Formula, Space group, Case, Theory, Remark, Result, measured
rutile HfO2, -, -, DFT-PBE, -, computed band gap Eg 3.89 eV, HfO2 (phase not stated): band gap = 5.8 eV (approximate)
Mg2Cu3O5, "Imm2, No. 44", -, SevenNet-0 (machine-learned potential), -, frequency of the lowest Γ-point optical mode (negative values denote imaginary frequencies) 66.51 cm-1, -
CsCl-type LiMg, -, under 6 GPa pressure, revPBE, without LO-TO splitting, highest Γ-point phonon frequency 381 cm-1, -
MgSnN2, "R3m, No. 160", under 7.5 GPa pressure, DFT-PBE, without LO-TO splitting, highest Γ-point phonon frequency 676 cm-1, -
ordered GaSe0.5S0.5, "R3m, No. 160", -, PBE+D3(BJ), -, elastic stiffness c33 35.52 GPa; elastic stiffness c44 11.75 GPa, -
ordered Sc0.5Al0.5N, "P3m1, No. 156", -, LAK, doubtful, electron effective mass 1.21 m_0, -
YScN2, "C2/m, No. 12", (001) in-plane biaxial strain of +1%, DFT-PBEsol, -, distance from nitrogen to the furthest atom in its first coordination sphere 2.421 Å; εzz (z normal to the (001) plane) -0.493 %, -
TiBr2, -, isolated sheet, DFT-PBEsol, -, IP 4.33 eV, -
CuInSe2, "R3m, No. 160", (10-10) in-plane biaxial strain of -0.75%, MACE-MPA-0 (machine-learned potential), -, atomic volume 25.0 Å^3/atom, unstrained CuInSe2 (I-42d): volume = 24.26 Å³/atom (diffraction)
ordered Ge0.125Si0.875, "P-43m, No. 215", (001) in-plane biaxial strain of -2.25%, PET-OMat-S (machine-learned potential), -, frequency of the lowest Γ-point optical mode (negative values denote imaginary frequencies) 117.8 cm-1, -
Fe3NiC, "Pm-3m, No. 221", -, DFT (LDA), -, total magnetic moment per atom 1.16 μ_B/atom, -
SnSi6C7, "R3m, No. 160", -, DFT (LDA), -, electron effective mass 0.43 m_0, -
Cd2AsCl, "R3m, No. 160", (0001) in-plane biaxial strain of +2.4%, DFT-PBEsol, -, length of lattice vector a 4.522 Å; c 20.01 Å; ρ_calc 4.712 g/cm³; mean nearest-neighbour (NN) spacing 2.621 Å; distance from chlorine to the closest atom in its first coordination shell 2.808 Å; distance from chlorine to the furthest atom in its first coordination sphere 2.953 Å, -
ordered TlCl0.5I0.5, "P4/mmm, No. 123", -, DFT-PBE, -, computed band gap Eg 1.93 eV, -
CuAu-ordered Ga0.5Al0.5N, -, (001) in-plane biaxial strain of +2%, GW (G₀W₀@PBE), -, computed minimum vertical band gap 3.896 eV, -
α-quartz SiO2, -, (0001) in-plane biaxial strain of +1.2%, DFT-r2SCAN, -, electron effective mass 0.50 m_0, "SiO2 (amorphous): electron mass = 0.5 m_e (film, tunnelling effective mass, thermally grown thin oxide, Fowler-Nordheim tunnelling)"
CsCl, "Pm-3m, No. 221", (110) in-plane biaxial strain of -3%, HSE06@PBE, -, computed minimum vertical band gap 6.367 eV, unstrained CsCl (Pm-3m): band gap = 8.2 eV
Mo2RhPtAl4, "R-3m, No. 166", under 12 GPa pressure, r2SCAN+rVV10, doubtful, total magnetic moment per atom 0.36 μ_B/atom, -
B2 FeRh, Pm-3m, -, optB88-vdW, -, total magnetic moment per atom 2.09 μ_B/atom, "saturation moment per atom = 1.85 μB (CsCl-type, polycrystal, 52.0 at.% Rh; high-temperature ferromagnetic phase, extrapolated to 0 K, magnetization)"
SnGe5N8, F-43m, -0.8% uniaxial strain along [001], GLLB-SC, -, electron effective mass 0.16 m_0, -
TaNb2AsO10, "Amm2, No. 38", -, DFT-PBE, doubtful, hole effective mass (harmonic mean over directions) 2.374 m_0, -
1T-PtSe2, "P-3m1, No. 164", (0001) in-plane biaxial strain of +2.4%, DFT-r2SCAN, -, electronic DOS in a window of about ±0.2 eV centered on the Fermi energy 0.207 states/eV per atom, -
AuGaAl, "F-43m, No. 216", -, DFT-PBE, -, electronic DOS in a window of about ±0.2 eV centered on the Fermi energy 0.295 states/eV per atom; average vF 11.39 10⁵ m/s; isotropic shear modulus μ (Hill approximation) 27.46 GPa; aggregate Young's modulus Y (VRH) 74.82 GPa; elastic stiffness c11 112.7 GPa; elastic stiffness c12 79.33 GPa, -
Cu2Sb, "P4/nmm, No. 129", -, rSCAN, -, atomic volume 16.2 Å^3/atom, volume = 16.28 Å³/atom (diffraction)
Pb3CdSeTe3, "Pmmm, No. 47", -, PET-OMat-S (machine-learned potential), -, atomic volume 32.4 Å^3/atom, -
ordered MoS0.75Se1.25, "P3m1, No. 156", (0001) in-plane biaxial strain of -0.8%, PBE+D3(BJ), -, εzz (z normal to the (0001) plane) 0.299 %, -
YGaO3, "R-3c, No. 167", -, DFT-PBE, -, atomic volume 11.4 Å^3/atom, -
ThCrSe3, "Cmcm, No. 63", -, SevenNet-l3i5 (machine-learned potential), -, atomic volume 23.4 Å^3/atom, -
MnGa4, "Im-3m, No. 229", (001) in-plane biaxial strain of +2.4%, MACE-MPA-0 (machine-learned potential), -, atomic volume 18.4 Å^3/atom, -
Li4PCl, R-3m, -3% biaxial strain in the (0001) plane, GW (G₀W₀@PBE), -, computed minimum vertical band gap 1.839 eV, -
SiC, Pmma, at 2 GPa, DFT-r2SCAN, -, atomic volume 10.5 Å^3/atom, SiC (R3m) at ambient pressure: volume = 10.33 Å³/atom (diffraction)
K5AuO2I2, "Pbam, No. 55", under 2 GPa pressure, WC, doubtful: the result may have an error that comes from the set-up or the analysis, hole effective mass (harmonic mean over directions) 5.532 m_0, -